According to DFT-PBEsol, Cu<sub>2</sub>In<sub>2</sub>NiPdZr<sub>2</sub> (P-4m2) has a density of states within about 0.2 eV of the Fermi level of 0.418 states/eV per atom.

At the rVV10 level, CrPd<sub>8</sub> (I4/mmm) (spins alternating (101) planes) shows a density of states within about 0.4 eV of the Fermi level of 1.322 states/eV per atom and a largest spin moment on one atom of 2.572 μB.

According to DFT-HSE06, EuAg (Pnma) has a longitudinal speed of sound in a polycrystal of 2.639 km/s, a transverse speed of sound in a polycrystal of 1.468 km/s and an elastic Debye temperature of 154.3 K.

According to PET-OMat-S (machine-learned potential), A15 Zr3Au (Pm-3n) (+1.5% biaxial strain in the (111) plane) has an energy relative to the unstrained cell of 4.909 meV/atom and a mean in-plane stress, positive in tension of 2.472 GPa.

At the PET-OMAD-S (machine-learned potential) level, TiMoGe (Pnma) (at 7.5 GPa) shows a volume of 14.9 Å³ per atom.

According to DFT-HSE06, carbon diselenide (CSe<sub>2</sub>) (P4<sub>2</sub>/mnm) has a theoretical smallest direct gap of 2.917 eV.

At the DFT-r2SCAN level, Al<sub>4</sub>Co<sub>5</sub>Ru (P4/mmm) (at 5 GPa) shows a theoretical band gap of 0.00 eV.

At the DFT-PBEsol level, AgKO<sub>2</sub> (Pmmm) (-3% biaxial strain in the (001) plane, other dimensions held) shows a theoretical band gap of 0.72 eV.

According to HSE06+D3, C<sub>6</sub>H<sub>4</sub>Te<sub>4</sub> (P2<sub>1</sub>/c) has a volume of 19.0 Å³ per atom.

At the DFT-r2SCAN level, Ga<sub>4</sub>Sb<sub>2</sub>SnTe (Fmm2) (+1.6% biaxial strain in the (001) plane) shows a lattice constant a of 8.866 Å, a lattice constant b of 26.54 Å, a lattice constant c of 12.22 Å, a density of 5.328 g/cm³, a mean distance to the nearest neighbour of 2.657 Å and a shortest distance from Sn to its first shell of neighbours of 2.614 Å.

According to DFT (LDA), TiGeSi2O8 (Pm) (remark: doubtful: it includes the strain energy of another functional's geometry) has a formation energy of -2.85 eV per atom.

According to DFT-r2SCAN, alpha-zinc phosphide (P4<sub>2</sub>/nmc) has a volume of 18.3 Å³ per atom. When it is measured, the volume is 18.59 Å³/atom (diffraction).

At the PET-OMAD-S (machine-learned potential) level, HfNi<sub>4</sub>Pt (F-43m) shows a volume of 12.4 Å³ per atom.

At the DFT-PBEsol level, Ni2Cu4SnSb7 (Pm) shows a density of states within about 0.4 eV of the Fermi level of 0.424 states/eV per atom.

At the SCAN+rVV10 level, tantalum disulfide (TaS<sub>2</sub>) (R-3m) shows a density of states within about 0.2 eV of the Fermi level of 0.504 states/eV per atom.

At the MN12-SX level, HgMg<sub>2</sub>SeTe<sub>3</sub>Zn (P1) shows a theoretical band gap of 1.69 eV.